Crystal; Symmetry; System; Method; Remark; Result; experiment
kesterite Cu2ZnSnSe4; I-4; -2.25% biaxial strain in the (001) plane; RPBE+D3; -; volume per atom 22.7 Å³ per atom; unstrained Cu2ZnSnSe4 (I-42m): volume 22.93 Å³/atom (diffraction)
ordered NiSe0.25Te0.75; P-3m1; P-3m1 order with 25% unlike pairs; DFT (PBE); -; total-energy difference E − E(ordered P-6m2) 4.089 meV/atom; -
Ba2Sc2MnO6; I4/mmm; -; DFT (PBE); doubtful: it includes the strain energy of another functional's geometry; formation energy from the elements -2.64 eV atom⁻¹; -
B2AsSb; P-4m2; -; GW (G0W0 from PBE); -; computed bandgap 1.29 eV; -
TiSiS2; Pmm2; -; TPSS; -; "electronic density of states at the Fermi level N(E_F) 0.174 states/eV per atom; mean carrier speed at the Fermi energy 4.513 10⁵ m/s"; -
PdCu2O4; I41/a; -; r2SCAN meta-GGA; -; volume per atom 10.4 Å³ per atom; -
AlBi2FeO6; R3; on the lattice of ScBi2FeO6; r2SCAN meta-GGA; -; largest local magnetic moment (spin contribution) 4.084 μB; -
K2AgFeH6; P4/mmm; -; DFT (PBEsol); -; net magnetization 0.22 μ_B/atom; -
ordered CuCl0.5Br0.5; Amm2; -; GFN1-xTB (tight binding); doubtful: it relaxed to a cell whose proportions differ from the given one's by over 8%; "isotropic shear modulus μ (Hill approximation) 9.34 GPa; Young's modulus E in the Hill approximation 26.78 GPa; Voigt-Reuss-Hill Poisson ratio ν_VRH 0.433; longitudinal acoustic velocity (polycrystalline average) 3.854 km s⁻¹; polycrystalline transverse sound velocity 1.326 km s⁻¹"; -
MgZnBiI; P3m1; -; PBE+D3; -; computed bandgap 0.00 eV; -
Zn3Mn; Pm-3m; -; SevenNet-0 (machine-learned potential); not the ground state; "isotropic shear modulus μ (Hill approximation) 18.81 GPa; Young's modulus E in the Hill approximation 51.93 GPa; single-crystal elastic constant C11 89.80 GPa; single-crystal elastic constant C12 63.53 GPa; single-crystal elastic constant C44 23.93 GPa; Voigt-Reuss-Hill Poisson ratio ν_VRH 0.380"; -
orthorhombic NiGe; Pnma; -; DFT (PBE); -; volume per atom 13.8 Å³ per atom; volume 13.40 Å³/atom (diffraction)
MoSSe; -; 2D slab; WC; -; electron effective mass 0.52 m₀; -
CdZn2Se3; P3m1; +0.5% uniaxial strain along [11-20]; Stillinger-Weber (force field); -; "total energy per atom referenced to zero strain 0.171 meV/atom; uniaxial stress σ (positive in tension) 0.448 GPa"; -
MnS; P63/mmc; -; DFT-LDA; -; net magnetization 0.00 μ_B/atom; -
cubic perovskite CaFeO3; Pm-3m; -; DFT (PBE); -; "electronic density of states near the Fermi level (within about 0.2 eV) 0.212 states/eV per atom; electron spin polarization in an energy window around E_F -27.04 %; largest local magnetic moment (spin contribution) 2.833 μB"; CaFeO3 (Pnma): ordered moment 3.5 μB (for Fe, the larger of two Fe moments, in a spiral model, at 15 K, by neutron diffraction, on a powder)
SiSe2; I-42d; on the lattice of SiS2; MACE-MPA-0+D3(BJ) (machine-learned potential); without LO-TO splitting; highest-frequency Γ mode without LO–TO splitting 445 cm-1; unstrained SiSe2 (bulk chain structure of edge-sharing tetrahedra, Ibam): highest zone-centre phonon 515 cm⁻¹ (Raman)
Ge3Si; P3m1; -; r2SCAN meta-GGA; -; "lattice parameter a 3.956 angstrom; c-axis lattice parameter 12.99 angstrom; ρ_calc 4.641 g/cm3; average nearest-neighbor distance 2.413 angstrom; minimum distance from Si to its nearest neighbors 2.391 angstrom; maximum first-shell bond length around silicon 2.415 angstrom"; -
ordered W0.25Mo0.75S2; Pmm2; -1% biaxial strain in the (010) plane; PET-OMAD-S+D3(BJ) (machine-learned potential); -; "total energy per atom referenced to zero strain 3.184 meV/atom; mean in-plane stress σ_∥ (positive = tensile) -3.194 GPa"; -
ordered InTe0.5S0.5; P21/m; -; PET-OMat-S (machine-learned potential); doubtful; volume per atom 30.5 Å³ per atom; -
Sr2LaNbO6; P4/mmm; -; SevenNet-l3i5 (machine-learned potential); without LO-TO splitting; highest-frequency Γ mode without LO–TO splitting 750 cm-1; -
monoclinic Nb6C5; -; +3% biaxial strain in the (010) plane; optB88-vdW; -; electronic density of states near the Fermi level (within about 0.4 eV) 0.351 states/eV per atom; -
Ca3VO4; Pm-3m; -; RPBE+U; -; net magnetization 0.00 μ_B/atom; -
AlGa2BN4; Pm; -; DFT (PBE); without LO-TO splitting; highest-frequency Γ mode without LO–TO splitting 903 cm-1; -